BaSrTi$_{2}$O$_{6}$ (I4mm), neutral O monovacancy (VO) (site 1 of 2), supercell of 30 atoms
functional: PBEsol
remark: doubtful: the moment doesn't fit the electron count, so bands are partly filled on this k-mesh
computed largest gap near E$_{F}$: 1.523 eV
computed E$_{gap}$ (HOMO-LUMO): 0.000 eV
lab value: Ba0.5Sr0.5TiO3 (alloy, Pm-3m): optical gap 3.2 eV (film, spin-coated at 8000 rpm on Si(100), annealed 850 C, reflectance Tauc plot)

Cd$_{5}$ZnSe$_{6}$ (R3), neutral Se monovacancy (VSe) (site 1 of 4), supercell of 24 atoms
functional: HSE06@PBE
remark: doubtful
computed largest gap near E$_{F}$: 1.716 eV

α-RbC$_{2}$N$_{3}$
functional: HSE06@PBE
computed largest gap near E$_{F}$: 5.800 eV
computed E$_{gap}$ (HOMO-LUMO): 5.800 eV

wurtzite GaN, at a (0001) biaxial strain of -0.75%
functional: LDA
computed largest gap near E$_{F}$: 2.115 eV
computed E$_{gap}$ (HOMO-LUMO): 2.115 eV
lab value: unstrained GaN (wurtzite, P63mc): band gap 3.42 eV (300 K)

InScZnO$_{4}$ (R3m), neutral Zn monovacancy (VZn), supercell of 28 atoms
functional: HSE06
remark: doubtful
computed largest gap near E$_{F}$: 1.714 eV
total magnetization of the cell: 2 μB

CdZn5O6 (R3), neutral O vacancy (site 3 of 4), 24-atom cell
functional: PBEsol
computed largest gap near E$_{F}$: 0.999 eV
computed E$_{gap}$ (HOMO-LUMO): 0.999 eV

marcasite-type OsSb$_{2}$
functional: PBE
computed largest gap near E$_{F}$: 0.336 eV
computed E$_{gap}$ (HOMO-LUMO): 0.336 eV
lab value: band gap 0.2 eV

KRbSn$_{2}$O$_{3}$ (R$\bar{3}$m), neutral Sn monovacancy (VSn), supercell of 28 atoms
functional: PBE
computed largest gap near E$_{F}$: 1.800 eV
computed E$_{gap}$ (HOMO-LUMO): 0.000 eV

MgZn$_{3}$O$_{4}$ (Pm$\bar{3}$m), substitutional Li on the Zn site (LiZn), substituted fraction x = 1/12
functional: PBE+D3(BJ)
computed largest gap near E$_{F}$: 1.371 eV
computed E$_{gap}$ (HOMO-LUMO): 0.000 eV
lab value: Mg0.25Zn0.75O (alloy, wurtzite, P63mc): band gap 3.8 eV (film, 300 K, optical absorption)

In$_{2}$SeS, substitutional Te on the Se site (TeSe) in a sheet, substituted fraction x = 1/9
functional: PBEsol
computed largest gap near E$_{F}$: 1.524 eV
computed E$_{gap}$ (HOMO-LUMO): 1.524 eV

Na$_{2}$SiO$_{3}$ (Cmc2$_{1}$), substitutional Zn on the Na site (ZnNa), doped with 12.5% zinc
functional: PBE
computed largest gap near E$_{F}$: 2.918 eV
computed E$_{gap}$ (HOMO-LUMO): 0.000 eV

tetragonal potassium tetrachloroplatinate(II) (P4/mmm)
functional: HSE06@PBE
computed largest gap near E$_{F}$: 3.341 eV
computed E$_{gap}$ (HOMO-LUMO): 3.341 eV